DFT results

We ran r²SCAN on PdCo3Ni2 (No. 187) (-0.5% biaxial strain in the (11-20) plane) and found that its a-axis lattice constant is 2.541 Å, its length of lattice vector c is 12.22 Å, its ρ_calc is 9.692 g/cm3, its mean nearest-neighbor separation is 2.462 Å, its d_min(Co–first shell) is 2.446 Å and its longest Co–neighbour distance in the first coordination sphere is 2.640 Å.
We ran SevenNet-l3i5+D3(BJ) (machine-learned potential) on BiOsBa2O6 (No. 148) (remark: not the ground state) and found that its volume is 15.5 Å^3/atom.
When SnGe3Te4 (P3m1) is calculated with LDA, the average DOS within approximately ±0.4 eV of the Fermi level is 0.142 states/eV per atom.
We ran r²SCAN on AlTa3C2 MAX phase (+1.5% uniaxial strain along [0001], other dimensions held) (remark: without LO-TO splitting) and found that its highest-frequency Γ mode without LO–TO splitting is 685 1/cm.
We ran GGA-PBEsol on CuAl3As2Se2 (P-4m2) and found that its volume is 22.1 Å^3/atom.
We ran GGA-PBEsol on pseudobrookite-type aluminum titanate (-2.4% uniaxial strain along [010]) and found that its lowest optical phonon frequency at Γ (imaginary shown as negative) is 177.9 1/cm, its average high-frequency dielectric constant is 4.156 and its directionally averaged long-wavelength refractive index is 2.038. Experiment gives unstrained Al2TiO5 (Cmcm) a refractive index of 2.06 (at 589 nm, greatest principal value).
We ran r²SCAN on TiGe3N4O2 (No. 1) and found that its ρ_calc is 4.032 g/cm3, its mean nearest-neighbor separation is 1.791 Å, its a-axis lattice constant is 5.206 Å, its unit-cell parameter b is 5.601 Å, its length of lattice vector c is 5.610 Å and its average nearest-neighbor distance around Ge (CN = 4) is 1.815 Å.
When BaCa (R-3m) is calculated with r²SCAN, the room-temperature resistivity is 65.7 μΩ-cm.
When Al4AsSb3 (P-4m2) is calculated with PET-MAD-S 1.6 (machine-learned potential), the Voigt–Reuss–Hill shear modulus is 30.99 GPa, the polycrystalline Young's modulus (Hill) is 78.13 GPa, the C11 is 99.88 GPa, the C12 is 21.72 GPa, the C13 is 40.81 GPa and the C33 is 82.72 GPa.
When Ga4Al3PAs6 (R3m) (-3% uniaxial strain along [0001]) is calculated with HSE, the lowest optical phonon frequency at Γ (imaginary shown as negative) is 39.08 1/cm.
We ran r²SCAN on Cd2YSbO6 (No. 146) (on the lattice of YCd2BiO6) and found that its computed band gap is 2.20 eV.
When SrBaSbF (No. 129) (on the lattice of BaSrBiF) is calculated with r²SCAN, the mean nearest-neighbor separation is 3.022 Å and the average Sb-site bond length (4 nearest neighbors) is 3.290 Å.
We ran r²SCAN on BaMg2AsSb (P3m1) and found that its computed band gap is 1.15 eV.
We ran GGA-PBEsol on Cs5HF4 (No. 12) and found that its average high-frequency dielectric constant is 2.579 and its directionally averaged long-wavelength refractive index is 1.606.
We ran r²SCAN on Y2ScAlN4 (R3m) and found that its formation enthalpy is -1.76 eV per atom.
We ran optPBE-vdW on Cu2ScLuO2Te2 (No. 99) and found that its computed minimum direct band gap is 1.135 eV.
When EuSi2 (I4/mmm) is calculated with PET-OMat-S (machine-learned potential) (remark: without LO-TO splitting), the highest-frequency Γ mode without LO–TO splitting is 453 1/cm.
When Bi2SrO4 (No. 12) is calculated with MACE-MPA-0+D3(BJ) (machine-learned potential), the formation enthalpy is -1.94 eV per atom.
We ran HSE on FeNb5 (No. 123) (+1.6% biaxial strain in the (001) plane, other dimensions held) (remark: without LO-TO splitting) and found that its highest-frequency Γ mode without LO–TO splitting is 227 1/cm.
When MnCu2GeSe4 (No. 121) is calculated with PBEsol+SOC, the average DOS within approximately ±0.4 eV of the Fermi level is 0.172 states/eV per atom, the largest on-site spin moment is 4.157 Bohr magnetons and the magnitude of the largest atomic orbital magnetic moment is 0.016 Bohr magnetons.
When Sc2KRbS4 (No. 187) is calculated with r²SCAN, the formation enthalpy is -2.04 eV per atom.
When Zn2Cd3SeTe4 (No. 119) is calculated with SG4, the compression modulus is 46 GPa.
When half-Heusler RuZrSb is calculated with LDA (VWN), the average DOS within approximately ±0.4 eV of the Fermi level is 1.111 states/eV per atom.
We ran PET-MAD-S 1.6 (machine-learned potential) on monoclinic hafnium oxide (No. 14) (-3.6% uniaxial strain along [100]) and found that its volume is 11.4 Å^3/atom. Measurements on unstrained HfO2 (P21/c) find a volume of 11.53 Å³/atom (diffraction).
We ran vdW-DF-cx on cupric oxide (No. 131) (+4.5% biaxial strain in the (100) plane) and found that its lowest optical phonon frequency at Γ (imaginary shown as negative) is 153.1 1/cm.
We ran mBEEF on Eu2Cu2SiGe (P-6m2) (on the lattice of Ca2Cu2SiGe) (remark: doubtful: it relaxed to a cell whose proportions differ from the given one's by over 8%) and found that its average DOS within approximately ±0.2 eV of the Fermi level is 1.702 states/eV per atom, its degree of spin polarisation around EF is 76.99 % and its largest on-site spin moment is 6.605 Bohr magnetons.
When rock-salt scandium phosphide (No. 225) is calculated with HISS, the volume is 18.7 Å^3/atom. In the lab, it shows a volume of 18.74 Å³/atom (diffraction).
We ran GGA-PBEsol on HfSiGe2O8 (No. 65) and found that its volume is 9.8 Å^3/atom.
We ran HSE on SnIrNb (No. 216) and found that its average electron effective mass is 0.27 m_0.
When Bi2Zn2KRb (No. 164) is calculated with PET-OMat-S (machine-learned potential), the Voigt–Reuss–Hill shear modulus is 13.20 GPa, the polycrystalline Young's modulus (Hill) is 32.06 GPa, the C11 is 56.08 GPa, the C12 is 14.86 GPa, the C13 is 4.43 GPa and the C33 is 25.28 GPa.
We ran GGA-PBEsol on Sc3Al2N5 (R-3m) (+3% biaxial strain in the (0001) plane, other dimensions held) and found that its lowest optical phonon frequency at Γ (imaginary shown as negative) is 109.5 1/cm.
When NiCu3La6 (No. 38) (+1% uniaxial strain along [010]) is calculated with GGA-PBEsol, the average DOS within approximately ±0.2 eV of the Fermi level is 1.101 states/eV per atom, the total energy per atom referenced to zero strain is 0.412 meV atom⁻¹ and the uniaxial stress (+ tensile, − compressive) is 0.521 GPa.